Computed values

SrSiN2 (I-42d) by B3PW91 -> mean atomic volume 13.2 A^3/atom [measured: SrSiN2 (P21/c): volume = 13.71 Å³/atom (150 K, diffraction)]
orthorhombic Ba₂Br₅ (Ibam), -0.75% (001) biaxial strain by rev-vdW-DF2 -> mean atomic volume 33.0 A^3/atom
orthorhombic In₄AlP₅ (Imm2) by LDA -> mean atomic volume 23.8 A^3/atom
tetragonal NbPd₃Zn₂ (P4/mmm) by GAM -> mean atomic volume 15.5 A^3/atom
orthorhombic YCoAl₂ (Cmcm), +1% uniaxial strain parallel to [100] by r2SCAN -> mean atomic volume 17.7 A^3/atom
rhombohedral Mg₂SeTe (R-3m), +0.5% uniaxial strain parallel to [1-100] by PBEsol -> mean atomic volume 23.0 A^3/atom
Ti4Bi2Sb5As (Amm2), -1.2% biaxial strain in the (010) plane by LDA -> mean atomic volume 20.4 A^3/atom
zincblende SiGe by MS2 -> mean atomic volume 21.4 A^3/atom
monoclinic PbGeSn₂S₃Se (Pm) by PET-OMat-S (machine-learned potential) -> mean atomic volume 26.1 A^3/atom
monoclinic CuAg₂C₃N₃S₃ (Cm), +2.4% (001) biaxial strain by PET-OMAD-S (machine-learned potential) -> mean atomic volume 20.5 A^3/atom
tetragonal Li₂ZnSiTe₄ (I-42m) by optB88-vdW -> mean atomic volume 29.5 A^3/atom
tetragonal InGaB₂N₄ (I-42m), at a pressure of 1.5 GPa by PBEsol -> mean atomic volume 9.1 A^3/atom
monoclinic Ti₂SiGe (Pm) by HSE12s -> mean atomic volume 15.1 A^3/atom
hexagonal Mo₂CP (P6₃/mmc) by HSE06 -> mean atomic volume 12.4 A^3/atom
monoclinic Te₂SeSO₈ (Cm) by PBEsol -> mean atomic volume 15.2 A^3/atom
rhombohedral Hf₃W₂ (R-3m) by PET-OMAD-S (machine-learned potential) -> mean atomic volume 18.8 A^3/atom
monoclinic CdZnSe₂ (Cm) by PBEsol -> mean atomic volume 25.1 A^3/atom
Ba2TiNbO6 (Fm-3m), at 4 GPa by r2SCAN+D3(BJ)-ATM -> mean atomic volume 12.9 A^3/atom
tetragonal Cs₂SrSnTe₄ (I-42m) by HSE06 -> mean atomic volume 43.8 A^3/atom
tetragonal Sb₄AlNAs₄ (I-4), +1% uniaxial strain parallel to [110] by PBEsol -> mean atomic volume 23.7 A^3/atom
tetragonal Ca₂La₄Pd₃Pt₃ (I4/mmm) by HISS -> mean atomic volume 24.0 A^3/atom
orthorhombic PtSi (Pnma) by HSE06 -> mean atomic volume 14.9 A^3/atom [measured: volume = 14.79 Å³/atom (diffraction)]
WPt2 (Immm) by EAM (force field) -> mean atomic volume 16.1 A^3/atom
orthorhombic CdPtSn₂O₆ (Cmmm), at a pressure of 6 GPa by OFR2 -> mean atomic volume 12.2 A^3/atom
Mg2Pb2SnS5 (R3m), -2.4% uniaxial strain along [0001] by MACE-MPA-0 (machine-learned potential) -> mean atomic volume 22.8 A^3/atom
orthorhombic MgCdHgTe₃ (Imm2) by r2SCAN -> mean atomic volume 34.8 A^3/atom
monoclinic TaNb₂N (C2/m) by r2SCAN -> mean atomic volume 14.9 A^3/atom
trigonal Nb₂VAu₉ (P-3m1) by r2SCAN -> mean atomic volume 17.8 A^3/atom
InGaAl2N4 (R-3m), at 5 GPa by r2SCAN -> mean atomic volume 9.4 A^3/atom
orthorhombic Nb₃B₄ (Immm) by vdW-DF -> mean atomic volume 10.8 A^3/atom [measured: volume = 10.97 Å³/atom (diffraction)]
hexagonal Ru₃Pd₃Ge₂Si (P-6) by PET-OMAD-S (machine-learned potential) -> mean atomic volume 14.3 A^3/atom
orthorhombic InGa₃As₄ (Pmm2), -1% (010) biaxial strain by HISS -> mean atomic volume 23.4 A^3/atom